At the PET-OMat-S+D3(BJ) (machine-learned potential) level, tetragonal In2GaAlSb4 [#115] shows a single-crystal elastic constant C44 of 29.11 GPa, a Poisson's ratio (Hill) of 0.296, a Vickers hardness (empirical model) of 3.209 GPa, a longitudinal wave velocity of the polycrystalline aggregate of 3.722 km s⁻¹, a polycrystalline shear wave velocity of 2.003 km s⁻¹ and a Debye temperature from elastic constants of 210.0 K.
According to EAM (force field), rhombohedral Co2Ni2Ag [#166] has a single-crystal elastic constant C44 of 49.22 GPa, a Poisson's ratio (Hill) of 0.334, a longitudinal wave velocity of the polycrystalline aggregate of 4.843 km s⁻¹, a polycrystalline shear wave velocity of 2.417 km s⁻¹ and a Debye temperature from elastic constants of 348.7 K.
At the r2SCAN+D4 level, cubic K4Br3Cl [#229] shows a single-crystal elastic constant C44 of 7.13 GPa, a Poisson's ratio (Hill) of 0.268, a longitudinal wave velocity of the polycrystalline aggregate of 3.438 km s⁻¹, a polycrystalline shear wave velocity of 1.936 km s⁻¹ and a Debye temperature from elastic constants of 206.5 K.
At the SevenNet-l3i5 (machine-learned potential) level, trigonal MoZr2N3 [#164] shows a single-crystal elastic constant C44 of 103.6 GPa, a Poisson's ratio (Hill) of 0.385, a longitudinal wave velocity of the polycrystalline aggregate of 6.971 km s⁻¹, a polycrystalline shear wave velocity of 3.011 km s⁻¹ and a Debye temperature from elastic constants of 447.3 K.
At the MACE-MPA-0 (machine-learned potential) level, tetragonal Cs2AgSbI6 (cesium silver antimony iodide) [#123] shows a single-crystal elastic constant C44 of 5.42 GPa, a Poisson's ratio (Hill) of 0.289, a longitudinal wave velocity of the polycrystalline aggregate of 2.323 km s⁻¹, a polycrystalline shear wave velocity of 1.265 km s⁻¹ and a Debye temperature from elastic constants of 117.4 K.
At the PET-MAD-S 1.6 (machine-learned potential) level, tetragonal TlAlBi2 [#123] shows a single-crystal elastic constant C44 of 14.00 GPa.
According to SevenNet-0 (machine-learned potential), trigonal SnSi5C4Ge2 [#156] has a single-crystal elastic constant C44 of 42.68 GPa.
At the SevenNet-l3i5 (machine-learned potential) level, rhombohedral Mg2GeSiO6 [#146] shows a single-crystal elastic constant C44 of 84.45 GPa.
At the PET-OMat-S (machine-learned potential) level, Ta3NbCo8 [P3m1] shows a single-crystal elastic constant C44 of 76.34 GPa, a Poisson's ratio (Hill) of 0.297, a longitudinal wave velocity of the polycrystalline aggregate of 5.309 km s⁻¹, a polycrystalline shear wave velocity of 2.851 km s⁻¹ and a Debye temperature from elastic constants of 406.8 K.
At the PET-OMAD-S (machine-learned potential) level, trigonal Cd6S3Se2Te [#157] shows a single-crystal elastic constant C44 of 12.55 GPa.
At the SevenNet-l3i5 (machine-learned potential) level, rhombohedral AgAuAl [#160] shows a single-crystal elastic constant C44 of 21.48 GPa, a Poisson's ratio (Hill) of 0.417, a longitudinal wave velocity of the polycrystalline aggregate of 3.454 km s⁻¹, a polycrystalline shear wave velocity of 1.300 km s⁻¹ and a Debye temperature from elastic constants of 169.8 K.
At the rigid-ion Morse (force field) level, LiNbO3-type magnesium metasilicate shows a single-crystal elastic constant C44 of 77.33 GPa, a Poisson's ratio (Hill) of 0.305, a longitudinal wave velocity of the polycrystalline aggregate of 9.422 km s⁻¹, a polycrystalline shear wave velocity of 4.990 km s⁻¹ and a Debye temperature from elastic constants of 801.4 K. Experimentally, MgSiO3 (Pnma) has a transverse speed of sound of 6.49 km/s (polycrystal, Brillouin scattering). Experimentally, MgSiO3 (enstatite, Pbca) has a Poisson's ratio of 0.22 and a Debye temperature of 731 K (from elastic constants, from room-temperature mean sound velocity). Experimentally, MgSiO3 (perovskite, Pnma) has a longitudinal speed of sound of 10.94 km/s (298 K, isotropic average).
According to SevenNet-l3i5 (machine-learned potential), rhombohedral In3AlO6 [#146] has a single-crystal elastic constant C44 of 66.67 GPa, a Poisson's ratio (Hill) of 0.310, a longitudinal wave velocity of the polycrystalline aggregate of 6.323 km s⁻¹, a polycrystalline shear wave velocity of 3.319 km s⁻¹ and a Debye temperature from elastic constants of 483.4 K.
At the PET-MAD-S 1.6 (machine-learned potential) level, rhombohedral Pb3PtS8 [#166] shows a single-crystal elastic constant C44 of 21.21 GPa, a Poisson's ratio (Hill) of 0.263, a longitudinal wave velocity of the polycrystalline aggregate of 3.362 km s⁻¹, a polycrystalline shear wave velocity of 1.906 km s⁻¹ and a Debye temperature from elastic constants of 215.1 K.
At the PBE+D4 level, tetragonal Ga2AlPAs2 [#119] shows a single-crystal elastic constant C44 of -7.22 GPa.
According to PET-MAD-S 1.6 (machine-learned potential), rhombohedral Cu3AsS3 [#161] has a single-crystal elastic constant C44 of 18.85 GPa.
According to SevenNet-0 (machine-learned potential), trigonal ZrWC [#156] has a single-crystal elastic constant C44 of 64.80 GPa, a Poisson's ratio (Hill) of 0.374, a longitudinal wave velocity of the polycrystalline aggregate of 5.535 km s⁻¹, a polycrystalline shear wave velocity of 2.483 km s⁻¹ and a Debye temperature from elastic constants of 341.2 K.
According to PET-MAD-S 1.6 (machine-learned potential), rhombohedral KLuF4 (potassium lutetium tetrafluoride) [#166] has a single-crystal elastic constant C44 of 31.44 GPa, a Poisson's ratio (Hill) of 0.280, a longitudinal wave velocity of the polycrystalline aggregate of 4.372 km s⁻¹, a polycrystalline shear wave velocity of 2.419 km s⁻¹ and a Debye temperature from elastic constants of 323.4 K.
According to MACE-MPA-0 (machine-learned potential), tetragonal HfTa2C3 [#139] has a single-crystal elastic constant C44 of 206.8 GPa.
According to EAM (force field), hexagonal CoCu [#194] has a single-crystal elastic constant C44 of 43.09 GPa, a Poisson's ratio (Hill) of 0.312, a longitudinal wave velocity of the polycrystalline aggregate of 4.892 km s⁻¹, a polycrystalline shear wave velocity of 2.559 km s⁻¹ and a Debye temperature from elastic constants of 377.1 K.
According to rigid-ion Morse (force field), tetragonal MgZn4O5 [#119] has a single-crystal elastic constant C44 of 66.10 GPa.
At the PBE level, Au (gold) shows a single-crystal elastic constant C44 of 26.19 GPa, a Poisson's ratio (Hill) of 0.437, a longitudinal wave velocity of the polycrystalline aggregate of 3.005 km s⁻¹, a polycrystalline shear wave velocity of 1.002 km s⁻¹ and a Debye temperature from elastic constants of 129.7 K. As measured, Au (Fm-3m) has a C44 of 42 GPa (fcc, 298 K), a Poisson's ratio of 0.44 (fcc), a longitudinal speed of sound of 3240 m/s, or 3.24 km/s (293 K, hard drawn), a transverse speed of sound of 1.2 km/s (polycrystal, 295 K) and a Debye temperature of 165 K (low-temperature value).
According to r2SCAN, hexagonal InCuSc2O4 [#187] has a single-crystal elastic constant C44 of 30.22 GPa, a Poisson's ratio (Hill) of 0.315, a longitudinal wave velocity of the polycrystalline aggregate of 6.508 km s⁻¹, a polycrystalline shear wave velocity of 3.385 km s⁻¹ and a Debye temperature from elastic constants of 473.6 K.
At the PET-OMat-S (machine-learned potential) level, trigonal Ir2TlSi2 [#164] shows a single-crystal elastic constant C44 of 42.36 GPa.